First-principles data

According to GGA-PBEsol, the (001) surface of ZrTiO4 (P2/c) (10.2 Å film) has an ionization potential of 6.14 eV.

At the LDA level, OsCoSb$_{4}$ (No. 10) shows a shortest distance between two atoms of 2.492 Å.

At the PET-MAD-S 1.6+D3(BJ) (machine-learned potential) level, CdZnSb$_{3}$I (No. 9) shows a volume of 30.7 Å³ per atom.

At the LDA level, a film with its surfaces parallel to the (100) planes of CaSi (≈11 Å thick, Ca → Sr substitution at the outermost Ca sites) shows a work function of 3.35 eV.

At the GGA-PBE level, an arsenic-for-tellurium substitution (As$_{Te}$) in Na$_{2}$Te (No. 62) (1 out of 8) shows a calculated widest gap near the Fermi level of 1.146 eV and a calculated gap between filled and empty levels of 0.000 eV.

At the PET-OMat-S (machine-learned potential) level, the (001) Ni$_{3}$Sn$_{2}$Bi$_{2}$ surface (No. 12) (film thickness 5.2 Å) shows a surface energy of 0.25 J/m².

According to GGA-PBEsol, BaSrBiSb$_{5}$ (No. 123) has a volume of 29.4 Å³ per atom.

According to RPBE, Fe$_{2}$Co (No. 155) has a density of states within about 0.4 eV of the Fermi level of 1.532 states/eV per atom.

At the GGA-PBE level, a neutral vacancy on the barium sublattice (V$_{Ba}$) (site 2 of 2) in 6H-perovskite LiBa$_{3}$Ru$_{2}$O$_{9}$ (supercell size: 30 atoms) (remark: not the ground state; doubtful) shows a mean outward shift of the defect site's first shell of neighbours of 0.030 Å and a largest shift of a host atom of 0.278 Å.

At the r²SCAN+rVV10 level, HfZrS4 (C2/m) (remark: doubtful: it includes the strain energy of another functional's geometry) shows a formation energy of -1.87 eV per atom.

At the GGA-PBEsol level, RuPt$_{4}$ (No. 139) shows a density of states within about 0.4 eV of the Fermi level of 1.291 states/eV per atom.

At the LAK level, Si$_{3}$N$_{4}$ (No. 141) shows a calculated widest gap near the Fermi level of 4.439 eV and a calculated gap between filled and empty levels of 4.439 eV. In the lab, Si3N4 (amorphous) shows a band gap of 5.0 eV (298 K).

According to GGA-PBEsol, Ti$_{3}$Co$_{3}$GeSi$_{2}$ (No. 174) has a lattice constant a of 6.018 Å and a lattice constant c of 3.669 Å.

According to PBE0@PBE, Se substituting for Cl (next to 2 Zn) in MgZnCl4 (P-4m2) (6.25% Se) (remark: doubtful) has a calculated widest gap near the Fermi level of 2.766 eV.

At the PET-OMAD-S+D3(BJ) (machine-learned potential) level, ordered Ga$_{0.5}$Sc$_{1.5}$BN$_{3}$ (No. 8) shows a highest zone-centre vibration of the computed cell of 1016 cm⁻¹.

According to PBE+SOC, TaWMo10 (I4/mmm) has a density of states within about 0.4 eV of the Fermi level of 0.578 states/eV per atom.

At the LDA level, TiNiAl$_{2}$ (No. 139) (remark: doubtful: it includes the strain energy of another functional's geometry) shows a formation energy of -0.33 eV per atom.

According to HSE06, the (110) diamond cubic Si surface (No. 227) (5.8 Å film with H-terminated surfaces) has an ionization potential of 5.32 eV.

At the HSE06@PBE level, the (110) surface of orthorhombic tridymite (SiO$_{2}$) (No. 20) (film thickness 8.8 Å) shows an electron affinity of 3.97 eV. Experimentally, SiO2 (amorphous) has an electron affinity of 0.9 eV (298 K).

According to LDA, a silver-for-silicon substitution (Ag$_{Si}$) (site 2 of 2) in ordered Sn$_{0.25}$Si$_{0.75}$O$_{2}$ (No. 65) (1 out of 6) has a calculated gap between filled and empty levels of 0.000 eV.

According to PET-OMat-S (machine-learned potential), ferroelectric LiNbO$_{3}$ has a volume of 11.1 Å³ per atom. Measurements on LiNbO3 (R3c) find a volume of 10.62 Å³/atom (293 K, diffraction).

According to LDA, a neutral vacancy on the tungsten sublattice (V$_{W}$) (next to 3 S and 3 Se) in ordered WS$_{0.5}$Se$_{1.5}$ (No. 156) (supercell size: 24 atoms) (remark: doubtful) has a net spin moment of the cell of 0.359 μB and a largest spin moment on one atom of 0.062 μB.

According to GGA-PBE, a phosphorus-for-sulfur substitution (P$_{S}$) (next to 3 Cd and 1 Mn) in Cd$_{2}$MnS$_{3}$ (No. 156) (1 out of 12) (remark: not the ground state) has a lattice constant a of 4.124 Å, a lattice constant c of 9.984 Å, a mean distance from the doped site to its 4 nearest neighbours of 2.453 Å and a change in volume per atom of -0.580 %.

At the PBE+D3(BJ) level, ordered W$_{0.75}$Mo$_{0.25}$S$_{2}$ (No. 44) shows a lattice constant a of 3.153 Å, a lattice constant b of 24.25 Å and a lattice constant c of 5.462 Å.

At the PBE0@PBE level, ordered Cd$_{0.5}$Zn$_{0.5}$Te (No. 160) shows a calculated smallest direct gap of 2.071 eV.

At the GGA-PBE level, the (11-20) ordered ZnS$_{0.5}$Se$_{0.5}$ surface (No. 160) (film thickness 7.9 Å) shows an electron affinity of 3.79 eV.

According to GGA-PBEsol, double perovskite Cs$_{2}$AgInBr$_{6}$ (No. 225) has a volume of 32.5 Å³ per atom.

At the PBE+D3(BJ) level, rock-salt NaCl (Fm-3m) shows a calculated band gap of 5.02 eV. Experimentally, it has a band gap of 8.5 eV.

According to GGA-PBEsol, a neutral vacancy on the aluminum sublattice (V$_{Al}$) (site 3 of 3) in ordered Ga$_{0.5}$Al$_{1.5}$O$_{3}$ (No. 146) (supercell size: 40 atoms) (remark: doubtful) has a net spin moment of the cell of 2.999 μB.

According to LDA, the (100) NiCu$_{5}$ surface (No. 12) (film thickness 8.2 Å) (remark: doubtful: it includes the strain energy of another functional's geometry) has a surface energy of 1.88 J/m².

According to r²SCAN, the (100) CuAuSn surface (No. 139) (film thickness 8.1 Å) has a calculated band gap of 0.00 eV.

According to HSE06@PBE, a sheet of alpha-GeSe (Pnma) (3 layers) has a calculated band gap of 1.36 eV. In the lab, GeSe (Pnma) shows a band gap of 1.26 eV (nanostructure, 4 layers, diffuse reflectance).